Computed values

We ran HSE06 on the (11-20) surface of Al2NP in #160 (slab thickness = 3.5 Å) and found that its electron affinity is 2.87 eV.
We ran r²SCAN on a neutral copper vacancy (VCu) in NaCu2 in #227 (48-atom supercell) and found that its density of states within about 0.4 eV of the Fermi level is 0.263 states/eV per atom.
We ran PBE+D3 on germanium on the silicon site (GeSi) in SrSi2 in #213 (site fraction 1/16) and found that its calculated gap between filled and empty levels is 0.052 eV.
Experimentally, Ca2Pt3O8 (R-3m) has a = 6.196, c = 15.404 Å (diffraction). When Ca2Pt3O8 in #166 is calculated with PBE, the lattice constant a is 6.293 Å, the lattice constant c is 15.44 Å, the density is 7.465 g/cm³, the mean distance to the nearest neighbour is 2.089 Å and the mean distance from Ca to its 6 nearest neighbours is 2.369 Å.
We ran optB88-vdW on TiZrGe2Si2 in #22 and found that its volume is 16.9 Å³ per atom.
When a neutral Sn-on-Ge antisite in GeSiCSn in P3m1 (36-atom cell, from the pure elements) is calculated with LDA, the defect formation energy is 1.03 eV.
When ZrP2 in #62 is calculated with PBEsol, the energy of formation is -1.10 eV per atom.
When YSc2AlN4 in #1 is calculated with PBEsol, the hole mass (harmonic mean over directions) is 0.402 m_e and the energy of mixing from YSc3N4 and YAl3N4 in the C2/m structure is 66.97 meV/atom.
Experimentally, PtSi (Pnma) has a work function of 5.4 eV (approximate mid-value of reported values). We ran PBE on the (0 0 1) surface of MnP-type PtSi (slab thickness = 15.0 Å) and found that its work function is 4.76 eV.
We ran PBEsol on the (11-20) surface of α-GeTe in R3m (4.2 Å film) and found that its ionization potential is 4.59 eV.
We ran PET-OMat-S (machine-learned potential) on the (0 0 1) surface of C54-TiSi2 (slab thickness = 4.3 Å) and found that its surface energy is 1.63 J/m².
We ran RPBE on the (010) surface of TaW in Cmmm (13.9 Å film) and found that its density of states within about 0.2 eV of the Fermi level is 0.854 states/eV per atom.
We ran PBE on ordered Mg0.25Cd0.75O in #221 (remark: doubtful: the cell and its end members may not have kept one structure) and found that its energy of mixing from MgO and CdO in the Fm-3m structure is 88.30 meV/atom.
When the (001) surface of rock-salt PbTe in Fm-3m (16.1 Å film) is calculated with PET-OMAD-S (machine-learned potential), the surface energy is 0.22 J/m².
When LiAl in #141 (-0.75% biaxial strain in the (001) plane) is calculated with LDA (remark: doubtful: the k-mesh, or the interpolation on it, may be too coarse), the density of states within about 0.4 eV of the Fermi level is 0.162 states/eV per atom.
When TiSe in #62 is calculated with LDA, the density of states within about 0.2 eV of the Fermi level is 0.548 states/eV per atom.
When In2Ga2Se3Te in #156 is calculated with PBE+D3(BJ), the calculated widest gap near the Fermi level is 0.234 eV and the calculated gap between filled and empty levels is 0.234 eV.
When a 2D sheet of ordered Sn0.5Ge0.5S2 in #10 (2-layer slab) is calculated with LDA (VWN), the calculated smallest direct gap is 0.972 eV.
When TaV2C3 in #71 is calculated with rSCAN (remark: doubtful: it includes the strain energy of another functional's geometry), the energy of formation is -0.60 eV per atom.
We ran LDA on a neutral indium vacancy (VIn) in Sc2InAlO6 in #146 (40-atom supercell) and found that its net spin moment of the cell is 2.998 μB and its largest spin moment on one atom is 0.450 μB.
We ran revTPSS on the neutral tin self-interstitial (Sn_i) in AuCu3-type YSn3 (32-atom host supercell, Y-rich regime) (remark: doubtful: it includes the strain energy of another functional's geometry) and found that its defect formation energy is 3.62 eV.
Experimentally, AgBr (Fm-3m) has a volume of 24.07 Å³/atom (diffraction). We ran PBEsol on B3 AgBr and found that its volume is 28.9 Å³ per atom.
As measured, InGaO3 (β-Ga2O3 type, C2/m) has a band gap of 3.3 eV (approximate). We ran PBEsol on InGaO3 in #194 and found that its calculated band gap is 1.20 eV.
We ran rSCAN on the (11-20) surface of ordered InAs0.5Sb0.5 in #156 (slab thickness = 8.9 Å) and found that its electron affinity is 3.92 eV.
We ran PBE on a film, in (100) orientation, of MoSi2 (≈8 Å thick, Mo → V substitution at the outermost Mo sites) and found that its work function is 4.63 eV.
When the (1 0 0) surface of ordered InP0.4Sb0.6 in #44 (slab thickness = 4.4 Å) is calculated with PBEsol, the surface energy is 0.41 J/m².
We ran r2SCAN+D4 on a sheet of monoclinic InSe in C2/m (2 layers) and found that its cleavage energy is 0.34 J/m².
When a 2D sheet of In4Ga2TeSe5 in #8 (2-layer slab) is calculated with HSE06@PBE, the electron affinity is 4.28 eV.
When the (11-20) surface of PtIr in R-3m (5.5 Å film) is calculated with PBEsol, the mean distance to the nearest neighbour is 2.568 Å, the distance between the film's outermost nuclei is 4.037 Å and the shortest distance between two atoms is 2.543 Å.
We ran r²SCAN on indium on the magnesium site (InMg) (next to 1 Se and 3 Te) in Mg3SeTe2 in #186 (site fraction 1/18) (remark: doubtful) and found that its net spin moment of the cell is 0.333 μB and its largest spin moment on one atom is 0.080 μB.
When manganese on the zinc site (MnZn) (site 4 of 4) in ordered Mg0.2Zn0.8O in #160 (site fraction 1/12) is calculated with rSCAN, the calculated gap between filled and empty levels is 0.166 eV.
We ran PBEsol on the (11-20) surface of hexagonal CdS (slab thickness = 8.4 Å) (remark: doubtful: it includes the strain energy of another functional's geometry) and found that its surface energy is 0.41 J/m².